{"formula": "triiron aluminide (Fe3Al)", "sg": "P4/mmm, #123", "case": "Mo substitutional on Fe (Mo_{Fe}) (next to 4 Al and 10 Fe), 1 out of 24", "xc": "rMS-RPBEl", "average DOS within approximately ±0.4 eV of the Fermi level [states/eV per atom]": 0.972, "spin polarisation of the electronic states near the Fermi level [%]": -23.70, "total spin magnetic moment of the cell [Bohr magnetons]": 45.73, "largest single-site spin moment (m_max) [Bohr magnetons]": 2.317}
{"formula": "A15 IrMo3", "case": "Pd substitutional on Ir (Pd_{Ir}), 1 out of 8", "xc": "DFT-HSE06", "average DOS within approximately ±0.4 eV of the Fermi level [states/eV per atom]": 0.878}
{"formula": "Nb13Ti3", "sg": "Amm2, #38", "case": "Hf substitutional on Nb (Hf_{Nb}) (site 2 of 7), x_Hf = 7.69%", "xc": "MS0", "average DOS within approximately ±0.4 eV of the Fermi level [states/eV per atom]": 1.463}
{"formula": "TaWCo4", "sg": "P63mc", "xc": "r²SCAN+rVV10", "average DOS within approximately ±0.4 eV of the Fermi level [states/eV per atom]": 1.354}
{"formula": "MoNb2Hf", "sg": "P4/mmm, #123", "case": "Cr substitutional on Nb (Cr_{Nb}), 1 out of 16", "xc": "DFT-r2SCAN", "average DOS within approximately ±0.4 eV of the Fermi level [states/eV per atom]": 1.110}
{"formula": "Hf4SnGe", "sg": "P4/mcc", "case": "neutral Hf vacancy, 24-atom cell", "xc": "DFT-r2SCAN", "average DOS within approximately ±0.4 eV of the Fermi level [states/eV per atom]": 0.641}
{"formula": "Zr5Sb3Se", "sg": "P63/mcm, #193", "xc": "DFT (LDA)", "average DOS within approximately ±0.4 eV of the Fermi level [states/eV per atom]": 0.608}
{"formula": "Bi3Sb3Te8", "sg": "C2/m, #12", "xc": "DFT-HSE06", "average DOS within approximately ±0.4 eV of the Fermi level [states/eV per atom]": 0.338, "mixing energy relative to Bi3Te4 and Sb3Te4 in the Cmmm structure [meV per atom]": -4.142}
{"formula": "MgMn6Sn6", "sg": "P6/mmm", "xc": "DFT-r2SCAN", "average DOS within approximately ±0.4 eV of the Fermi level [states/eV per atom]": 0.534, "spin polarisation of the electronic states near the Fermi level [%]": -13.66, "largest single-site spin moment (m_max) [Bohr magnetons]": 2.972, "measured": "ordered moment = 2.32 μB (powder, for Mn, 2 K, neutron diffraction)"}
{"formula": "W5Ta2Mo2", "sg": "Immm", "xc": "DFT-r2SCAN", "average DOS within approximately ±0.4 eV of the Fermi level [states/eV per atom]": 0.364, "mixing energy relative to W5Mo4 and W5Ta4 in the I4/mmm structure [meV per atom]": -78.58}
{"formula": "IrGe2", "sg": "Fm-3m, #225", "case": "neutral missing Ir atom (v_{Ir}), calculated in a cell of 24 atoms", "xc": "HSEsol", "average DOS within approximately ±0.4 eV of the Fermi level [states/eV per atom]": 0.376}
{"formula": "SnInAg5", "sg": "P4/mmm, #123", "case": "Ga substitutional on Sn (Ga_{Sn}), 1 out of 4", "xc": "DFT-HSE06", "remark": "doubtful", "average DOS within approximately ±0.4 eV of the Fermi level [states/eV per atom]": 0.333}
{"formula": "CdZn4Sc6Si", "sg": "Cmmm, #65", "xc": "DFT-r2SCAN", "average DOS within approximately ±0.4 eV of the Fermi level [states/eV per atom]": 0.645, "mixing energy relative to Sc6Zn5Si and Sc6Cd5Si in the Cmmm structure [meV per atom]": 9.853}
{"formula": "Al5Fe", "sg": "P21/m, #11", "case": "neutral interstitial Fe (Fe_{i}), calculated in a cell of 36 atoms", "xc": "DFT-PBEsol", "average DOS within approximately ±0.4 eV of the Fermi level [states/eV per atom]": 0.449}
{"formula": "TiTa5Nb2", "sg": "I4/mmm", "case": "neutral Ta-on-Nb antisite, 32-atom cell", "xc": "vdW-DF2", "average DOS within approximately ±0.4 eV of the Fermi level [states/eV per atom]": 1.443}
{"formula": "Zn8Pd4Y", "sg": "C2/m, #12", "case": "neutral missing Zn atom (v_{Zn}) (site 1 of 4), calculated in a cell of 26 atoms", "xc": "DFT-PBEsol", "average DOS within approximately ±0.4 eV of the Fermi level [states/eV per atom]": 0.431}
{"formula": "Ti5Ge3", "sg": "P63/mcm, #193", "case": "Ni substitutional on Ge (Ni_{Ge}), 1 out of 12", "xc": "DFT-r2SCAN", "average DOS within approximately ±0.4 eV of the Fermi level [states/eV per atom]": 0.727}
{"formula": "NiPdGe", "sg": "P4/nmm, #129", "case": "Sn substitutional on Ge (Sn_{Ge}), 1 out of 8", "xc": "vdW-DF3-opt1", "average DOS within approximately ±0.4 eV of the Fermi level [states/eV per atom]": 0.232}
{"formula": "SnAlGa5", "sg": "P4/mmm, #123", "case": "In substitutional on Sn (In_{Sn}), 1 out of 4", "xc": "DFT-PBEsol", "average DOS within approximately ±0.4 eV of the Fermi level [states/eV per atom]": 0.396}
{"formula": "Ni7V", "sg": "Fm-3m, #225", "case": "neutral missing Ni atom (Va_{Ni}) (next to 12 Ni), calculated in a cell of 32 atoms", "xc": "r²SCAN+rVV10", "remark": "doubtful", "average DOS within approximately ±0.4 eV of the Fermi level [states/eV per atom]": 0.937, "spin polarisation of the electronic states near the Fermi level [%]": -64.86, "total spin magnetic moment of the cell [Bohr magnetons]": 9.348, "largest single-site spin moment (m_max) [Bohr magnetons]": 1.041}
{"formula": "La6NSe3S2", "sg": "C2/m, #12", "case": "neutral missing La atom (v_{La}) (site 1 of 2), calculated in a cell of 36 atoms", "xc": "DFT-PBEsol", "average DOS within approximately ±0.4 eV of the Fermi level [states/eV per atom]": 0.426}
{"formula": "Ir2Mg2Si", "sg": "P4/mbm, #127", "case": "neutral missing Si atom (v_{Si}), calculated in a cell of 40 atoms", "xc": "optPBE-vdW", "average DOS within approximately ±0.4 eV of the Fermi level [states/eV per atom]": 0.320}
{"formula": "IrLa6Te2", "sg": "P31m, #157", "case": "P substitutional on Te (P_{Te}), 1 out of 6", "xc": "optPBE-vdW", "average DOS within approximately ±0.4 eV of the Fermi level [states/eV per atom]": 1.107}
{"formula": "ordered ZrPtGa0.5Al0.5", "sg": "P-6m2, #187", "case": "neutral missing Al atom (v_{Al}), calculated in a cell of 36 atoms", "xc": "DFT-HSE06", "average DOS within approximately ±0.4 eV of the Fermi level [states/eV per atom]": 0.546}
{"formula": "Co8NbTa2Ti", "sg": "Pmm2, #25", "case": "neutral missing Co atom (v_{Co}) (site 1 of 4), calculated in a cell of 24 atoms", "xc": "r²SCAN+rVV10", "remark": "doubtful", "average DOS within approximately ±0.4 eV of the Fermi level [states/eV per atom]": 1.163, "spin polarisation of the electronic states near the Fermi level [%]": -5.35, "total spin magnetic moment of the cell [Bohr magnetons]": 22.11, "largest single-site spin moment (m_max) [Bohr magnetons]": 1.610}
{"formula": "Zn8MoTa3", "sg": "P3m1, #156", "case": "neutral missing Zn atom (v_{Zn}) (site 2 of 4), calculated in a cell of 36 atoms", "xc": "DFT-PBEsol", "average DOS within approximately ±0.4 eV of the Fermi level [states/eV per atom]": 0.499}
{"formula": "IrCo6Pt", "sg": "Pmmm", "case": "Au substituting for Co (site 3 of 3), 1 in 24", "xc": "DFT-PBEsol", "average DOS within approximately ±0.4 eV of the Fermi level [states/eV per atom]": 1.242, "spin polarisation of the electronic states near the Fermi level [%]": -37.87, "total spin magnetic moment of the cell [Bohr magnetons]": 40.31, "largest single-site spin moment (m_max) [Bohr magnetons]": 1.803}
{"formula": "W5Nb2C2N5", "sg": "P-6m2, #187", "case": "Zr substitutional on W (Zr_{W}) (site 1 of 3), x_Zr = 6.67%", "xc": "DFT (LDA)", "average DOS within approximately ±0.4 eV of the Fermi level [states/eV per atom]": 0.293}
{"formula": "Au3Pt", "sg": "Pmmm, #47", "case": "neutral antisite Pt on the Au sublattice (Pt_{Au}) (next to 8 Au and 4 Pt), calculated in a cell of 32 atoms", "xc": "DFT-r2SCAN", "average DOS within approximately ±0.4 eV of the Fermi level [states/eV per atom]": 0.432}
{"formula": "SnPt6Mg", "sg": "P4/mmm, #123", "xc": "r²SCAN+rVV10", "average DOS within approximately ±0.4 eV of the Fermi level [states/eV per atom]": 0.583}
{"formula": "NiFe2B2", "sg": "P4/mbm, #127", "case": "Li substitutional on Ni (Li_{Ni}), 1 out of 8", "xc": "DFT-HSE06", "average DOS within approximately ±0.4 eV of the Fermi level [states/eV per atom]": 0.231, "spin polarisation of the electronic states near the Fermi level [%]": -18.47, "total spin magnetic moment of the cell [Bohr magnetons]": 42.34, "largest single-site spin moment (m_max) [Bohr magnetons]": 2.628}
{"formula": "MAX-phase GaMo2C", "case": "Si substitutional on C (Si_{C}), 1 out of 8", "xc": "vdW-DF3-opt2", "average DOS within approximately ±0.4 eV of the Fermi level [states/eV per atom]": 0.559}